crystal, space group, case, method, remark, result, measured
trigonal HfN4TiZr2, "P3m1, #156", "neutral Hf_Ti defect, supercell size: 32 atoms", optB88-vdW, -, density of states within about 0.4 eV of the Fermi level 0.290 states/eV per atom, -
tetragonal Al3Co2Pd, "P4/mmm, #123", -, SevenNet-l3i5 (machine-learned potential), -, shear modulus (Hill average) 58.32 GPa; Young's modulus (Hill average) 158.6 GPa; elastic constant C11 252.9 GPa; elastic constant C12 157.7 GPa; elastic constant C13 160.9 GPa; elastic constant C33 229.8 GPa, -
NbRu2Al, P4/mmm, "(110) surface, 8.7 Å film", MACE-MPA-0 (machine-learned potential), -, surface energy 2.12 J/m2, -
tetragonal RhRuZr4, "P4/mmm, #123", -, HSE, -, density of states within about 0.4 eV of the Fermi level 0.620 states/eV per atom, -
ZnGa2SiAs4, I-42m, -, HSE, -, computed widest gap near the Fermi level 1.699 eV; computed gap between filled and empty levels 1.699 eV, -
orthorhombic AlGaIn4Sb6, "Pmm2, #25", "Cd_In defect (site 2 of 4), 1 of 8 replaced", HSE, -, density of states within about 0.4 eV of the Fermi level 0.363 states/eV per atom, -
Ga6N5Sb, Pm, "neutral N vacancy (site 5 of 5), 24-atom cell, from the pure elements", GGA-PBEsol, doubtful, defect formation energy 1.81 eV, -
Pt5PdCo4Ni2, Imm2, -, PET-OMat-S (machine-learned potential), -, volume 13.4 Å³/atom, -
TaSiC2, Cm, "(010) surface, 4.9 Å film", r²SCAN, -, density of states within about 0.2 eV of the Fermi level 0.185 states/eV per atom, -
CsGaH4, Pnma, "Sn substituting for Ga, 25% Sn", PBEsol+D3(BJ), doubtful, computed widest gap near the Fermi level 0.921 eV, -
trigonal Fe3LaO9Sr2, "P-3m1, #164", -, BEEF-vdW, -, net moment 0.68 μB/atom, -
ZrCu7Al5, C2, "neutral Al vacancy (next to 6 Al, 7 Cu and 1 Zr), 26-atom cell, from the pure elements", GGA-PBEsol, -, defect formation energy 2.31 eV, -
orthorhombic Bi4HfZr3, "Pmmn, #59", -, r²SCAN, -, density of states within about 0.4 eV of the Fermi level 0.549 states/eV per atom, -
FeRuGa, Pm, -, GGA-PBEsol, doubtful: it relaxed to a cell whose proportions differ from the given one's by over 8%, volume 12.5 Å³/atom, -
chalcopyrite AgAlS2, I-42d, "Mo substituting for Al, 1 in 10", BLYP, -, net spin moment of the cell 0.999 μB; largest spin moment on one atom 0.691 μB, -
LaCo2Ga5, Immm, -, WC, -, computed band gap 0.00 eV, -
rhombohedral I6Na2Te, "R-3, #148", -, PET-OMat-S+D3(BJ) (machine-learned potential), -, elastic constant C44 7.58 GPa; highest zone-centre vibration of the computed cell 170.3 cm⁻¹; Poisson's ratio (Hill average) 0.269, -
monoclinic BeK2O2, "P21/c, #14", "(010) facet, slab thickness = 11.5 Å", GGA-PBEsol, -, ionization energy 3.34 eV, -
cubic AuMgSb, "F-43m, #216", "(110) facet, slab thickness = 13.7 Å", GGA-PBEsol, -, density of states within about 0.2 eV of the Fermi level 0.211 states/eV per atom, -
Ni2AuIn2, P4/mbm, "(101) surface, 12.0 Å film", r²SCAN+rVV10, doubtful: it includes the strain energy of another functional's geometry, surface energy 1.47 J/m2, -
orthorhombic BeGeN2, "Pna21, #33", "(010) facet, slab thickness = 11.8 Å", HSE, -, computed smallest direct gap 3.995 eV, "bulk BeGeN2 (Pmc21): band gap = 4.9 eV (powder, diffuse reflectance)"
hexagonal C2SZr3, "P63/mmc, #194", "N_C defect, 1 of 16 replaced", GGA-PBEsol, -, substitution energy -1.62 eV, -
PdNiGe, P4/nmm, "In substituting for Pd, 12.5% In", r²SCAN, -, lattice constant a 3.702 Å; lattice constant c 6.121 Å; mean distance from the doped site to its 13 nearest neighbours 2.939 Å; change in volume per atom 3.614 %, -
trigonal Nb3S8Ti, "P-3m1, #164", -, LDA, -, density of states within about 0.4 eV of the Fermi level 0.484 states/eV per atom; energy of mixing from TiS2 and NbS2 in the P-3m1 structure 0.796 meV/atom, -